First-principles data

trigonal SrBi2O6 (P-31m) by DFT-HSE06 → calculated largest gap near E_F 2.921 eV, calculated electronic gap between occupied and empty levels 2.921 eV [experimental value: optical gap = 2.0 eV (diffuse reflectance)]
scheelite-type BaMoO4, substitutional Lu impurity at the Mo site (LuMo), substitution level 1/4 by TM → calculated largest gap near E_F 1.869 eV, calculated electronic gap between occupied and empty levels 0.466 eV [experimental value: undoped BaMoO4 (scheelite, I41/a): optical gap = 4.5 eV (powder, ball-milled 5 h at 500 rpm, crystallite size 24 nm, UV-Vis absorption)]
Ba2LaRuO6 (P-1), neutral Ba interstitial, 30-atom cell by DFT-r2SCAN (remark: not the ground state) → calculated largest gap near E_F 0.743 eV, calculated electronic gap between occupied and empty levels 0.000 eV
hexagonal diamond Si (P63/mmc) by DFT-HSE06 → calculated largest gap near E_F 1.112 eV, calculated electronic gap between occupied and empty levels 1.112 eV [experimental value: band gap = 1.2 eV (4-layer polytype, optical transmission)]
tetragonal HgZn4S5 (I-4), neutral H interstitial (H_i), periodic cell with 30 atoms by DD-PBE0 → calculated largest gap near E_F 1.679 eV, calculated electronic gap between occupied and empty levels 0.521 eV, net spin magnetization integrated over the cell 1 μB, highest spin magnetic moment among all atomic sites 0.093 μB
2H-YCuO2, substitutional Er impurity at the Y site (ErY), substitution level 1/8 by HSEsol (remark: doubtful) → calculated largest gap near E_F 4.023 eV [experimental value: undoped YCuO2 (phase not stated): optical gap = 3.5 eV]
triclinic SeS2 (P1) by PBEsol+SOC → calculated largest gap near E_F 1.454 eV, calculated electronic gap between occupied and empty levels 1.454 eV
Cd3ZnS3Se (Amm2), In substituting for Zn, 1 in 4 by r2SCAN+rVV10 → calculated largest gap near E_F 0.963 eV, calculated electronic gap between occupied and empty levels 0.000 eV
M-type GdTaO4 (C2/c) by HISS → calculated largest gap near E_F 6.366 eV, calculated electronic gap between occupied and empty levels 6.366 eV, highest spin magnetic moment among all atomic sites 6.934 μB
monoclinic Sn2Ge3S2Se3 (Cm), neutral S vacancy (VS) (5-fold site), periodic cell with 50 atoms by TPSSh (remark: doubtful) → calculated largest gap near E_F 0.398 eV, calculated electronic gap between occupied and empty levels 0.398 eV
K2NaCoN6O12 (Fm-3) by r2SCAN+rVV10 → calculated largest gap near E_F 3.025 eV, calculated electronic gap between occupied and empty levels 3.025 eV
monoclinic Ga8Te3Se4S (Pm), neutral antisite S on the Te sublattice (STe) (site 2 of 3), periodic cell with 32 atoms by HSE06+D3(BJ) → calculated largest gap near E_F 1.469 eV, calculated electronic gap between occupied and empty levels 1.469 eV
cubic double perovskite Sr2AlNbO6, substitutional Bi impurity at the Nb site (BiNb), substitution level 1/4 by DD-RSH-CAM → calculated largest gap near E_F 5.220 eV, calculated electronic gap between occupied and empty levels 5.220 eV
anatase (TiO2), substitutional Pd impurity at the Ti site (PdTi), 5.56% Pd-doped by GW (G₀W₀@r2SCAN) → calculated largest gap near E_F 3.235 eV, calculated electronic gap between occupied and empty levels 3.235 eV [experimental value: undoped TiO2 (anatase, I41/amd): band gap = 3.2 eV]
orthorhombic MgAl2O4 (Cmcm), substitutional C impurity at the O site (CO) (next to 3 Al), substitution level 1/24 by TPSS (remark: doubtful) → calculated largest gap near E_F 2.035 eV
monoclinic Ga4AlP3As2 (Cm), substitutional Sb impurity at the As site (SbAs) (next to 4 Ga), substitution level 1/6 by DFT-HSE06 → calculated largest gap near E_F 1.989 eV, calculated electronic gap between occupied and empty levels 1.989 eV
orthorhombic InAlB2P4 (Pmm2), substitutional Zn impurity at the In site (ZnIn), substitution level 1/4 by DFT-HSE06 (remark: doubtful: the k-points may have missed a band edge, or a crossing of bands) → calculated largest gap near E_F 0.583 eV
TaPO5 (P4/nmm) by r2SCAN-L → calculated largest gap near E_F 4.075 eV, calculated electronic gap between occupied and empty levels 4.075 eV
alpha-Zn3V2O8, substitutional Pb impurity at the vanadium site (Pb_V), substitution level 1/4 by DFT-HSE06 → calculated largest gap near E_F 2.283 eV, calculated electronic gap between occupied and empty levels 0.000 eV, net spin magnetization integrated over the cell 1 μB, highest spin magnetic moment among all atomic sites 0.230 μB [experimental value: undoped Zn3V2O8 (Cmce): band gap = 2.96 eV (powder, UV-vis absorption edge with integrating sphere)]
TiSn3S6Se2 (C2), neutral S-on-Sn antisite (next to 4 S and 2 Se), 24-atom cell by RS-DDH → calculated largest gap near E_F 1.027 eV, calculated electronic gap between occupied and empty levels 1.027 eV
orthorhombic PNF2 (Cmc2_1), substitutional Sb impurity at the P site (SbP), substitution level 1/8 by DD-RSH-CAM → calculated largest gap near E_F 8.245 eV, calculated electronic gap between occupied and empty levels 8.245 eV
WMo2S6, 2D form by DFT-HSE06 → calculated largest gap near E_F 2.132 eV, calculated electronic gap between occupied and empty levels 2.132 eV
rhombohedral Mg2AlBiO6 (R3), neutral O vacancy (VO) (site 2 of 2), periodic cell with 40 atoms by HISS (remark: doubtful) → calculated largest gap near E_F 2.623 eV
monoclinic MgCdSe2 (Cm), substitutional Cl impurity at the Se site (ClSe) (site 5 of 6), substitution level 1/18 by DFT-r2SCAN → calculated largest gap near E_F 1.949 eV, calculated electronic gap between occupied and empty levels 0.000 eV
MgZn4Se5 (I-4), neutral Se interstitial, 30-atom cell by DFT-PBEsol → calculated largest gap near E_F 1.456 eV, calculated electronic gap between occupied and empty levels 1.456 eV
orthorhombic BaTeS3 (Pnma) by DD-r2SCANH → calculated largest gap near E_F 3.190 eV, calculated electronic gap between occupied and empty levels 3.190 eV
Mg3BN3 (P63/mmc), Mn substituting for Mg (3-fold site), 1 in 24 by B1WC (remark: doubtful) → calculated largest gap near E_F 1.071 eV
ReTe2, 2D form by TASK → calculated largest gap near E_F 1.200 eV, calculated electronic gap between occupied and empty levels 1.200 eV
monoclinic Cd5S3Te2 (Cm) by DFT-PBEsol → calculated largest gap near E_F 0.431 eV, calculated electronic gap between occupied and empty levels 0.431 eV [experimental value: CdS0.6Te0.4 (alloy): optical gap = 1.54 eV (film, direct allowed transition, Tauc plot)]
TiGeO4 (I41md) by DD-r2SCANH → calculated largest gap near E_F 3.591 eV, calculated electronic gap between occupied and empty levels 3.591 eV
B-V2O5 (C2/c), substitutional Rh impurity at the vanadium site (Rh_V), 12.5% Rh-doped by DFT-HSE06 (remark: doubtful) → calculated largest gap near E_F 1.190 eV [experimental value: undoped V2O5 (Pmmn): band gap = 2.23 eV]
orthorhombic Cd8S5SeTe2 (Pmm2), neutral Te vacancy (VTe), periodic cell with 32 atoms by DFT-HSE06 → calculated largest gap near E_F 1.575 eV, calculated electronic gap between occupied and empty levels 1.575 eV